GGA-PBEsol predicts that trigonal lanthanum yttriate (LaYO3) [No. 156] (P = 2.5 GPa) has a change in volume of -1.857 %.

LDA gives SnC [P63mc] (+3% biaxial strain in the (0001) plane, other dimensions held) a mean electron effective mass of 0.07 m_e.

PBE0@PBE predicts that hexagonal Cs2Zn2Cl3Br3 [No. 187] ((10-10) in-plane biaxial strain of -1.2%) has a theoretical smallest direct gap of 5.519 eV.

GGA-PBEsol gives monoclinic RbAlPBr [No. 9] ((100) in-plane biaxial strain of +1.5%) a mean electron effective mass of 0.29 m_e.

rVV10 gives 2H-tungsten(IV) telluride (remark: without LO-TO splitting) a highest zone-center phonon frequency of 231 cm-1.

AM05 predicts that MgGaAlO4 [Imma] (+3% biaxial strain in the (001) plane) has a mean electron effective mass of 0.31 m_e.

PET-MAD-S 1.6 (machine-learned potential) gives rhombohedral Cd4Be3SeTe6 [No. 160] a shear modulus (Hill average) of 19.34 GPa, a Young's modulus (Hill average) of 50.78 GPa, an elastic constant C11 of 70.10 GPa, an elastic constant C12 of 29.25 GPa, an elastic constant C13 of 28.97 GPa and an elastic constant C33 of 95.47 GPa.

r²SCAN predicts that monoclinic GeSiO4 [No. 14] has a volume of 7.9 Å³/atom.

GGA-PBEsol gives monoclinic Hf2SiGeO8 [No. 10] (remark: without LO-TO splitting) a highest zone-center phonon frequency of 858 cm-1.

Experiment gives RuAl2 (Fddd) a density of 6.206 g/cm³ (X-ray). GGA-PBE gives tetragonal RuAl2 [No. 139] a lattice constant a of 3.150 Å, a lattice constant c of 8.468 Å, a density of 6.127 g/cm³, a mean distance to the nearest neighbour of 2.605 Å, a shortest distance from Ru to its first shell of neighbours of 2.605 Å and a longest distance from Ru to its first shell of neighbours of 3.150 Å.

MACE-MPA-0 (machine-learned potential) gives tetragonal Y2PdO4 [No. 139] a shear modulus (Hill average) of 47.96 GPa, a Young's modulus (Hill average) of 130.3 GPa, an elastic constant C11 of 305.3 GPa, an elastic constant C12 of 168.5 GPa, an elastic constant C13 of 63.13 GPa and an elastic constant C33 of 228.3 GPa.

GGA-PBE gives α-ditantalum carbide [No. 164] ((0001) in-plane biaxial strain of -1.2%) (remark: doubtful: it includes the strain energy of another functional's geometry) an energy relative to the unstrained cell of 17.11 meV/atom.

When CdS (F-43m) is measured, the highest zone-centre phonon is 246 cm⁻¹ (film, 4.1 nm, 100 K, in situ resonant Raman). GGA-PBEsol predicts that hexagonal cadmium monosulfide (CdS) [No. 186] (constrained to the CdSe lattice) (remark: without LO-TO splitting) has a highest zone-center phonon frequency of 245 cm-1.

revPBE gives tetragonal MgCd2ZnS4 [No. 82] a hole mass (harmonic mean over directions) of 0.444 m_e.

LDA predicts that tetragonal Ba2ZrTiO6 [No. 123] has a mean electron effective mass of 0.59 m_e.

MACE-MPA-0 (machine-learned potential) predicts that Li2TaNbO6 [P4/m] (at 2 GPa) has a volume of 11.6 Å³/atom.

r²SCAN predicts that orthorhombic Sn3Si3C2Ge4 [No. 25] ((100) in-plane biaxial strain of +2%) has a density of states within about 0.4 eV of the Fermi level of 0.144 states/eV per atom, an energy relative to the unstrained cell of 8.169 meV/atom and a mean in-plane stress, positive in tension of 3.087 GPa.

GGA-PBEsol gives orthorhombic RuWO5 [No. 38] (sheared by +2.25% between the [010] and [001] axes) a mean distance to the nearest neighbour of 1.879 Å, a shortest distance from Ru to its first shell of neighbours of 1.869 Å and a longest distance from Ru to its first shell of neighbours of 2.102 Å.

rSCAN gives monoclinic Rb3TaNb2O9 [No. 8] a theoretical smallest direct gap of 2.982 eV.

RPBE gives monoclinic InSc2BN4 [No. 8] (constrained to the InAl2BN4 lattice) a theoretical band gap of 1.24 eV.

GGA-PBEsol gives monoclinic caustic soda (remark: doubtful) a hole mass (harmonic mean over directions) of 1.291 m_e.

MACE-MPA-0 (machine-learned potential) gives tetragonal Sr2ScBiO6 [No. 123] a volume of 14.7 Å³/atom.

In experiments on Zn (P63/mmc), a = 2.665, c = 4.947 Å (hcp) and the density is 7.1 g/cm³ (hcp, 298 K). GGA-PBEsol gives hcp Zn [P63/mmc] a lattice constant a of 2.609 Å, a lattice constant c of 4.772 Å, a density of 7.718 g/cm³, a mean distance to the nearest neighbour of 2.609 Å, a shortest distance from Zn to its first shell of neighbours of 2.609 Å and a longest distance from Zn to its first shell of neighbours of 2.822 Å.

GGA-PBEsol predicts that rhombohedral Zr4CN3 [No. 166] ((10-10) in-plane biaxial strain of +0.75%) has a theoretical band gap of 0.00 eV.

GGA-PBEsol gives trigonal TiSi2C3 [No. 156] (P = 5 GPa) a change in volume of -2.639 %.

PBE+D3(BJ) gives trigonal Pt2Se3Te [No. 156] a resistivity times mean free path, ρλ (along c) of 27.04 10⁻¹⁶ Ω m².

GGA-PBEsol predicts that LiAgCl2 [R-3m] has a density of 4.182 g/cm³, a mean distance to the nearest neighbour of 2.607 Å, a lattice constant a of 3.719 Å, a lattice constant c of 18.48 Å and a mean distance from the Cl site to its 3 nearest neighbours of 2.569 Å.

SevenNet-l3i5 (machine-learned potential) gives Pt2Ni6GeSi3 [Pm] (remark: doubtful: it relaxed to a cell whose proportions differ from the given one's by over 8%) a bulk modulus of 174 GPa.

GGA-PBEsol gives tetragonal InGaO3 [No. 140] (P = 7.5 GPa) a hole mass (harmonic mean over directions) of 0.892 m_e.

SevenNet-0 (machine-learned potential) predicts that trigonal PbSi5C3Ge3 [No. 156] (remark: doubtful: it relaxed to a cell whose proportions differ from the given one's by over 8%) has a shear modulus (Hill average) of 31.36 GPa, a Young's modulus (Hill average) of 83.09 GPa, an elastic constant C11 of 119.9 GPa, an elastic constant C12 of 57.52 GPa, an elastic constant C13 of 56.27 GPa and an elastic constant C33 of 132.3 GPa.

PET-OMat-S (machine-learned potential) gives ZrTiSi2 [Pmc21] (+1% uniaxial strain along [001]) an energy relative to the unstrained cell of 0.806 meV/atom and a uniaxial stress, positive in tension of 1.534 GPa.

When GaP (P63mc) is measured, the band gap is 2.19 eV (nanostructure, film, 10 K, photoluminescence excitation). HSE gives hexagonal gallium monophosphide (GaP) [No. 186] (constrained to the GaAs lattice) a theoretical smallest direct gap of 1.431 eV.